Within r²SCAN, MnAl2O4 spinel is found to have a shear modulus μ of 83 GPa and a modulus of elasticity of 218 GPa. Measurements on MnAl2O4 (Fd-3m) find a shear modulus of 88.7 GPa (single crystal, Brillouin scattering). Sr2YTaO6 (P2_1/c) was studied in HSE06, where its computed smallest direct gap equals 5.53 eV and its computed Eg (with SOC) equals 5.46 eV. Experimentally, it has an optical gap of 4.7 eV (at room temperature, from the onset of optical absorption) and a band gap of 4.7 eV (powder, diffuse reflectance). KCeGeSe4 (P2_1) was studied in r²SCAN (remark: the magnetic order is undecided), where its magnetic moment per atom equals 0.14 Bohr magnetons per atom. Within r²SCAN, BiZn24Ga23O24N24 (Cm) is found to have an average volume per atom of 11.8 Å³ per atom. LaTaO4 (P2/c) was studied in r²SCAN+rVV10, where its magnetic moment per atom equals 0.00 Bohr magnetons per atom. Within PBEsol, Ta3AsTe3 (P6_3/m) is found to have a magnetic moment per atom of 0.00 Bohr magnetons per atom. Within derived from a search for surface states (r²SCAN), Hf3SnO8 (P2) is found to have a bulk bandgap retention at the surface with a semilocal functional of 77 %. Within r²SCAN+rVV10, orthorhombic InVO4 is found to have a computed E_gap of 3.58 eV. Within r²SCAN, a Ca7FeRu16O48(10-11) slab (P-31m) is found to have a surface energy σ of 0.92 J/m². Within HSE06, Pb5TeO8 (P2_1/c) is found to have a formation energy per atom of -1.08 eV atom⁻¹. Within r²SCAN, a LiRu2O6(201) slab (P4_2/mnm) is found to have a work function of 6.53 eV. a CaGa2H2(01-11) slab (P-3m1) was studied in r²SCAN, where its work function equals 3.98 eV. Pt2InTe3 (P-3m1) was studied in r²SCAN+rVV10, where its average volume per atom equals 24.9 Å³ per atom. CdBeS2 (Pna2_1) was studied in HSE06, where its magnetic moment per atom equals 0.00 Bohr magnetons per atom. YMgAg (P-62m) was studied in r²SCAN, where its crystal density equals 5.23 g/cc, its formation energy with respect to competing phases equals -25 meV/atom, its cohesive energy Ec equals 3.19 eV atom⁻¹ and its total density of states (TDOS) at EF equals 0.80 per eV per atom. ZrCuSiAs-type LaMnAsO (P4/nmm) was studied in r²SCAN, where its bulk modulus K equals 73 GPa.